Calculated properties

L12 LuPt3 in Pm-3m; PBEsol; density 19.54 g/cm³; mean distance to the nearest neighbour 2.837 Å; lattice constant a 4.012 Å; mean distance from the Lu site to its 12 nearest neighbours 2.837 Å; vs measured: a = 4.027 Å (X-ray powder diffraction)
cubic GdPt2 in Fd-3m, No. 227; PBEsol; density 16.48 g/cm³; mean distance to the nearest neighbour 2.846 Å; lattice constant a 7.613 Å; mean distance from the Pt site to its 6 nearest neighbours 2.692 Å; vs measured: a = 7.634 Å (diffraction)
hexagonal WAlN2 in P63/mmc, No. 194; PBE; density 10.42 g/cm³; mean distance to the nearest neighbour 2.081 Å; lattice constant a 2.849 Å; lattice constant c 10.83 Å; mean distance from the Al site to its 6 nearest neighbours 2.029 Å
hexagonal LaZn5 in P6/mmm, No. 191; PBE; density 6.977 g/cm³; mean distance to the nearest neighbour 2.744 Å; lattice constant a 5.462 Å; lattice constant c 4.292 Å; mean distance from the La site to its 18 nearest neighbours 3.366 Å; vs measured: a = 5.44, c = 4.24 Å (D2d)
tetragonal La2AgPbSb4 in P-4m2, No. 115; PBE; density 7.679 g/cm³; mean distance to the nearest neighbour 3.227 Å; lattice constant a 4.504 Å; lattice constant c 11.51 Å; mean distance from the Pb site to its 8 nearest neighbours 3.201 Å
hexagonal cadmium telluride in P63mc, No. 186; PBEsol; density 5.884 g/cm³; mean distance to the nearest neighbour 2.801 Å; lattice constant a 4.569 Å; lattice constant c 7.494 Å; shortest distance from Cd to another atom 2.801 Å; vs measured: density 5.9 g/cm³ (wurtzite, 300 K), a = 4.57, c = 7.47 Å
B1 vanadium carbide; PBEsol; density 5.997 g/cm³; mean distance to the nearest neighbour 2.058 Å; lattice constant a 4.116 Å; mean distance from the V site to its 6 nearest neighbours 2.058 Å; vs measured: density 5.81 g/cm³, a = 4.158 Å (cubic)
RuNi2Si6 in I4/mmm; PBE; density 5.111 g/cm³; mean distance to the nearest neighbour 2.372 Å; lattice constant a 3.892 Å; lattice constant c 16.60 Å; mean distance from the Ru site to its 8 nearest neighbours 2.437 Å
ZnTe in P6222; PBEsol; density 6.371 g/cm³; mean distance to the nearest neighbour 2.664 Å; lattice constant a 4.266 Å; lattice constant c 9.575 Å; mean distance from the Zn site to its 4 nearest neighbours 2.664 Å; vs measured: ZnTe (sphalerite, F-43m): density 5645 kg/m³
Co3Pd2Si10 in C2/m; PBEsol; density 5.422 g/cm³; mean distance to the nearest neighbour 2.300 Å; lattice constant a 6.647 Å; lattice constant b 3.832 Å; lattice constant c 16.28 Å; β of the conventional cell 97.98 °
rhombohedral PbHg3Se2Te2 in R3m, No. 160; PBE; density 9.031 g/cm³; mean distance to the nearest neighbour 2.993 Å; lattice constant a 4.295 Å; lattice constant c 42.20 Å; mean distance from the Hg site to its 6 nearest neighbours 3.012 Å
rhombohedral MgInAlO4 in R3m, No. 160; PBEsol; density 4.872 g/cm³; mean distance to the nearest neighbour 1.944 Å; lattice constant a 3.285 Å; lattice constant c 25.17 Å; mean distance from the Mg site to its 4 nearest neighbours 1.968 Å
trigonal ordered Si0.5Sn0.5 in P3m1, No. 156; PBEsol; density 4.562 g/cm³; mean distance to the nearest neighbour 2.511 Å; lattice constant a 4.203 Å; lattice constant c 13.97 Å; mean distance from the Sn site to its 4 nearest neighbours 2.670 Å
orthorhombic TaVS5 in Pmm2, No. 25; PBE; density 3.073 g/cm³; mean distance to the nearest neighbour 2.207 Å; lattice constant a 4.457 Å; lattice constant b 14.23 Å; lattice constant c 6.684 Å; mean distance from the S site to its first shell of neighbours 2.318 Å
rhombohedral NbAl in R-3m, No. 166; PBE; density 5.729 g/cm³; mean distance to the nearest neighbour 2.891 Å; lattice constant a 2.924 Å; lattice constant c 14.08 Å; mean distance from the Nb site to its 12 nearest neighbours 2.907 Å
monoclinic silver tellurite in C2/m, No. 12; PBEsol; density 5.907 g/cm³; mean distance to the nearest neighbour 2.015 Å; lattice constant a 11.57 Å; lattice constant b 6.151 Å; lattice constant c 7.448 Å; β of the conventional cell 123.9 °
trigonal dicalcium silicate in P-3m1, No. 164; r2SCAN; density 3.142 g/cm³; mean distance to the nearest neighbour 1.800 Å; lattice constant a 5.571 Å; lattice constant c 6.773 Å; shortest distance from Ca to another atom 2.097 Å; vs measured: density 2.96 g/cm³ (α, 1773 K, X-ray powder diffraction), a = 5.527 Å (α, 1773 K, X-ray powder diffraction)
hexagonal AlBNP in P-6m2, No. 187; rev-vdW-DF2; density 2.638 g/cm³; mean distance to the nearest neighbour 2.115 Å; lattice constant a 3.901 Å; lattice constant c 3.953 Å; mean distance from the Al site to its 3 nearest neighbours 2.069 Å
rhombohedral Fe3Co3Ga2 in R-3m, No. 166; PBE (remark: not the ground state; doubtful); density 8.374 g/cm³; mean distance to the nearest neighbour 2.457 Å; lattice constant a 4.052 Å; lattice constant c 20.24 Å; mean distance from the Fe site to its 14 nearest neighbours 2.664 Å
fluorite-type platinum dialuminide in Fm-3m, No. 225; PBEsol; density 8.071 g/cm³; mean distance to the nearest neighbour 2.553 Å; lattice constant a 5.896 Å; mean distance from the Al site to its 4 nearest neighbours 2.553 Å; vs measured: density 7.963 g/cm³ (X-ray), a = 5.91 Å (fluorite, 298 K)
rutile-type manganese(II) fluoride; PBE; density 3.817 g/cm³; mean distance to the nearest neighbour 2.118 Å; lattice constant a 4.934 Å; lattice constant c 3.323 Å; mean distance from the Mn site to its 6 nearest neighbours 2.142 Å; vs measured: density 3.93 g/cm³ (tetragonal), a = 4.87, c = 3.31 Å (tetragonal)
tetragonal ZnAl2GeO6 in I4/m, No. 87; PBEsol; density 4.479 g/cm³; mean distance to the nearest neighbour 1.859 Å; lattice constant a 5.650 Å; lattice constant c 6.689 Å; mean distance from the Al site to its 4 nearest neighbours 2.033 Å
trigonal VRuSi in P31m, No. 157; PBEsol; density 7.492 g/cm³; mean distance to the nearest neighbour 2.443 Å; lattice constant a 6.241 Å; lattice constant c 3.550 Å; mean distance from the V site to its 15 nearest neighbours 2.861 Å
monoclinic AuB3O6 in C2, No. 5; PBE; density 4.341 g/cm³; mean distance to the nearest neighbour 1.446 Å; lattice constant a 6.543 Å; lattice constant b 6.167 Å; lattice constant c 6.206 Å; β of the conventional cell 96.27 °